## Ti4Si3Ge (space group Cmmm)
r2SCAN+SOC results
DOS within ~0.2 eV of E<sub>F</sub>: 0.506 states/eV per atom

## ZrNi4Ag (space group F-43m), -1.2% biaxial strain in the (001) plane
PBEsol results
DOS within ~0.2 eV of E<sub>F</sub>: 0.675 states/eV per atom
ħω_p (directional average): 3.557 eV
free-carrier plasma energy in the ab plane: 3.589 eV
c-axis unscreened plasma energy: 3.491 eV
bulk resistivity × MFP, directional mean: 12.37 10⁻¹⁶ Ω m²
(ρλ)_ab: 12.17 10⁻¹⁶ Ω m²

## C1 Si6 Sn1 (space group #8)
HISS results
remark: doubtful: the cell and its end members may not have kept one structure
mixing enthalpy with respect to Cm SnSi<sub>3</sub> and Cm CSi<sub>3</sub>: 190.1 meV atom⁻¹

## ordered In<sub>0.875</sub>Al<sub>0.125</sub> (space group #225)
r2SCAN results
a-axis lattice constant: 9.292 Å
density: 6.877 g/cm^3
mean nearest-neighbor separation: 3.285 Å

## CaLaFe2C2 (space group Imma)
LDA results
DOS within ~0.4 eV of E<sub>F</sub>: 0.847 states/eV per atom

## As1 Br1 Ca3 Cl2 (space group #123), in the Ca<sub>3</sub>SbBrCl<sub>2</sub> lattice
PBEsol results
ε(0): 17.3

## Ga3AlPAs3 (space group Pmm2), -1.5% uniaxial strain along [010]
r2SCAN+D3(BJ) results
calculated bandgap energy: 1.38 eV

## tin iodide SnI<sub>2</sub> (space group #156)
rVV10 results
calculated bandgap energy: 1.55 eV
expt.: SnI2 (C2/m): band gap 2.4 eV

## silver lithium lanthanum phosphide AgLi<sub>2</sub>LaP<sub>2</sub> (space group #164)
GW (G₀W₀@PBE) results
calculated lowest direct band-gap energy E<sub>dir</sub>: 0.570 eV

## calcium zinc selenide CaZnSe<sub>2</sub> (space group #166)
HISS results
C<sub>44</sub>: 19.87 GPa

## GeBiTe3 (space group R-3), +4.5% uniaxial strain along [1-100], other dimensions held
DD-r2SCANH results
calculated lowest direct band-gap energy E<sub>dir</sub>: 0.767 eV

## ordered Mg<sub>0.5</sub>Cd<sub>0.25</sub>Zn<sub>0.25</sub>O (space group #111)
DSH results
calculated lowest direct band-gap energy E<sub>dir</sub>: 4.394 eV

## iron silicide FeSi (space group #221), P = 9 GPa
HSE03 results
remark: doubtful: the average over energy may be far from the value at the Fermi level itself, and can even change the other way
DOS within ~0.2 eV of E<sub>F</sub>: 0.099 states/eV per atom

## Sn2PbZnSeTe3 (space group Amm2)
r2SCAN results
mean atomic volume: 31.6 Å^3/atom

## Ga2 S2 Se1 (space group #9), -3% biaxial strain in (001), no Poisson relaxation
LDA results
total energy per atom referenced to zero strain: 13.44 meV atom⁻¹
direction-averaged in-plane stress σ<sub>ip</sub> (positive for tension): -3.524 GPa

## VPd5 (space group Cmmm)
HSE06 results
DOS within ~0.2 eV of E<sub>F</sub>: 0.449 states/eV per atom
spin polarisation in the vicinity of the Fermi level: 34.92 %
largest local spin magnetic moment μ<sub>spin</sub>: 1.984 μB

## Ba2 Br1 Cl3 H2 (space group #6)
N12 results
ε(0): 8.9

## anatase-type ZrO<sub>2</sub>
rigid-ion Morse (force field) results
mean atomic volume: 14.2 Å^3/atom
expt.: ZrO2 (P21/c): volume 11.88 Å³/atom (diffraction)

## lead cadmium tin selenide Pb<sub>2</sub>CdSnSe<sub>4</sub> (space group #166)
HSE06 results
calculated bandgap energy: 0.61 eV

## Ba2InSi3 (space group Cm)
r2SCAN results
DOS within ~0.2 eV of E<sub>F</sub>: 0.293 states/eV per atom

## Al1 Ga2 N1 P2 (space group #44), P = 2 GPa
r2SCAN results
a-axis lattice constant: 3.597 Å
unit-cell parameter b: 3.651 Å
cell length c: 14.97 Å
density: 4.093 g/cm^3
mean nearest-neighbor separation: 2.151 Å
shortest P nearest-neighbour distance: 2.282 Å

## Hf-Cr-In compound Hf<sub>2</sub>CrIn (space group #123)
r2SCAN+rVV10 results
mean atomic volume: 18.7 Å^3/atom

## Rb2CdO2 (space group I4/mmm)
mBEEF results
conduction-band effective mass: 0.71 m₀

## manganese beryllium zinc oxide MnBeZn<sub>2</sub>O<sub>4</sub> (space group #121), [110] axis strained uniaxially by -1.6%
MS1 results
magnetic moment: 0.62 μB per atom